{"compound": "LaLu2O4I", "space_group": "Cmcm", "method": "DFT-PBE", "theoretical smallest direct gap [eV]": 3.74}
{"compound": "Na7LiGe4O12", "space_group": "P2/m", "method": "DFT-r2SCAN", "V/N [Å^3/atom]": 10}
{"compound": "GdScBi", "space_group": "I4/mmm", "method": "DFT-r2SCAN", "magnetic moment [μB/atom]": 3.0}
{"compound": "Eu(OH)3", "space_group": "P-1", "method": "r²SCAN+rVV10", "crystallographic density Dx [g/cm^3]": 5.32, "signed distance to the hull of all other phases (positive above) [meV atom⁻¹]": 10, "crystal binding energy relative to isolated atoms [eV per atom]": 4.44, "experiment": "Eu(OH)3 (P63/m): density 5.37 g/cm³"}
{"compound": "Y2MgH8", "space_group": "I4/mmm", "method": "r²SCAN+rVV10", "theoretical VBM–CBM gap [eV]": 0.7}
{"compound": "Ir3Se2Br5", "space_group": "P-1", "method": "r²SCAN+D4", "theoretical smallest direct gap [eV]": 1.28}
{"compound": "VWSi", "space_group": "Pnma", "method": "DFT-r2SCAN", "enthalpy of formation [eV per atom]": -0.3}
{"compound": "UNiSi", "space_group": "Pnma", "method": "DFT-r2SCAN", "enthalpy of formation [eV per atom]": -0.6}
{"compound": "Mn2ZnAs2", "space_group": "P-4m2", "method": "r²SCAN+rVV10", "magnetic moment [μB/atom]": 0.0}
{"compound": "LiCaAlF6", "space_group": "P312", "method": "an optimally tuned hybrid (PBE-based)", "theoretical lowest direct band gap minus fundamental band gap from the optimally tuned hybrid [eV]": 0.12, "tuned short-range Hartree–Fock exchange fraction [%]": 47.8, "quadratic spread of the Wannier function used to tune the functional [Å²]": 0.56}
{"compound": "Sc5PtP", "space_group": "P3m1", "method": "DFT-r2SCAN", "crystallographic density Dx [g/cm^3]": 4.63, "signed distance to the hull of all other phases (positive above) [meV atom⁻¹]": 254, "crystal binding energy relative to isolated atoms [eV per atom]": 4.88, "total DOS at the Fermi energy [per eV per atom]": 0.95}
{"compound": "CoTeI", "space_group": "P3m1", "method": "r²SCAN+rVV10", "magnetic moment [μB/atom]": 0.0}
{"compound": "PdF2", "space_group": "Cmmm", "method": "DFT-r2SCAN", "enthalpy of formation [eV per atom]": -1.3, "experiment": "PdF2 (P42/mnm): formation enthalpy -495 kJ/mol, or -1.71 eV per atom (at 298 K, by solution calorimetry)"}
{"compound": "LiMnGaAs2", "space_group": "P-4m2", "method": "DFT-r2SCAN", "V/N [Å^3/atom]": 21}
{"compound": "KCuTiI6", "space_group": "R3", "method": "DFT-HSE06", "theoretical smallest direct gap [eV]": 1.57}
{"compound": "Sr2Mg17", "space_group": "R-3m", "method": "DFT-r2SCAN", "enthalpy of formation [eV per atom]": -0.1}
{"compound": "Ca2Ir6Pt3B6", "space_group": "P6/mmm", "method": "DFT-r2SCAN", "V/N [Å^3/atom]": 14}
{"compound": "Ca3InAs3", "space_group": "Pnma", "method": "DFT-r2SCAN", "magnetic moment [μB/atom]": 0.0}
{"compound": "LiYGe", "space_group": "P-62m", "method": "DFT-r2SCAN", "magnetic moment [μB/atom]": 0.0}
{"compound": "PbI2", "space_group": "P31c", "method": "DFT-PBE", "crystallographic density Dx [g/cm^3]": 5.36, "crystal binding energy relative to isolated atoms [eV per atom]": 2.49, "experiment": "PbI2 (P-3m1): cohesive energy 139.7 kcal/mol, or 2.019 eV per atom; PbI2 (hexagonal, P-3m1): density 6160 kg/m³ (298 K)"}
{"compound": "Ag2WO4", "space_group": "Fmm2", "method": "DFT-HSE06", "theoretical VBM–CBM gap [eV]": 2.5, "experiment": "Ag2WO4 (β): optical gap 2.93 eV (powder, UV-vis diffuse reflectance)"}
{"compound": "BaAl2Te4", "space_group": "P4/nbm", "method": "DFT-r2SCAN", "shear modulus G [GPa]": 14, "Young modulus [GPa]": 36}
{"compound": "ZnFeGaO4", "space_group": "Imma", "method": "r²SCAN+U", "V/N [Å^3/atom]": 11}
{"compound": "chalcopyrite AgAlSe2", "space_group": "I-42d", "method": "DD-r²SCANH with spin-orbit coupling", "theoretical VBM–CBM gap [eV]": 2.8, "experiment": "band gap 2.5 eV"}